Simulation summary

GaCuKF$_6$ in C2, monoclinic / DFT (PBEsol) / volume: 15.2 Å³ per atom [observed: GaCuKF6 (P21/c): volume 13.52 Å³/atom (diffraction)]
LiGe$_2$As$_3$ in Imm2, orthorhombic / PET-OMat-S (machine-learned potential) / volume: 23.9 Å³ per atom
In3Al2Sb5 in C2/m / PET-MAD-S 1.6 (machine-learned potential) / volume: 26.2 Å³ per atom
Pb$_2$GaNiO$_6$ in R3, rhombohedral / CHGNet 0.3.0 (machine-learned potential) / volume: 12.3 Å³ per atom
pyrochlore calcium pyrotantalate, -1.6% [111] uniaxial strain / r2SCAN meta-GGA / volume: 12.9 Å³ per atom [observed: unstrained Ca2Ta2O7 (Fd-3m): volume 12.67 Å³/atom (diffraction)]
Ag3BiO6 in Cmmm / r2SCAN meta-GGA / volume: 13.5 Å³ per atom
Ga$_2$AgS$_3$Cl in Cm, monoclinic / r2SCAN meta-GGA / volume: 23.4 Å³ per atom
TaLaBa$_2$O$_6$ in R-3, rhombohedral, biaxially strained by -0.5% in the (11-20) plane / HSE06 hybrid DFT / volume: 16.0 Å³ per atom